[DFT-PBEsol] Hf24MnSi15 (Imm2): V/N = 17.6 A^3/atom
[r2SCAN+rVV10] Ni3Te2 (P21/m): V/N = 17.0 A^3/atom [experiment: volume = 17.41 Å³/atom (diffraction)]
[DFT-r2SCAN] Bi31OsO32Se16 (P4mm): V/N = 18.6 A^3/atom
[DFT-PBEsol] Hf2S (P63/mmc): V/N = 18.9 A^3/atom
[r2SCAN+rVV10] BaTaO3 (Pm-3m): V/N = 13.6 A^3/atom
[DFT-r2SCAN] BaPd2Zn3 (Cmcm): V/N = 19.9 A^3/atom
[DFT-r2SCAN] Ca2AlSnSi2O9F (P1): V/N = 11.6 A^3/atom
[DFT-r2SCAN] InTaO4 (C2/c): V/N = 11.7 A^3/atom [experiment: InTaO4 (P2/c): volume = 11.98 Å³/atom (diffraction)]
[PBE0] Zn7Ta8VO28 (P1): V/N = 12.6 A^3/atom
[DFT-r2SCAN] FeSn4 (P4/mmm): V/N = 24.2 A^3/atom
[DFT-PBEsol] Bi11CrF36 (C2): V/N = 12.9 A^3/atom
[DFT-r2SCAN] Fe4Ni5Zn (C2/m): V/N = 11.3 A^3/atom
[rev-vdW-DF2] CdI2-type IrTe2: V/N = 24.6 A^3/atom [experiment: IrTe2 (C2): volume = 23.77 Å³/atom (100 K, diffraction)]
[DFT-r2SCAN] LiMgPdSb (F-43m): V/N = 17.2 A^3/atom
[DFT-r2SCAN] Al35SnAs36 (P-3m1): V/N = 18.2 A^3/atom
[DFT-r2SCAN] Co2RuSn3 (Pmma): V/N = 18.0 A^3/atom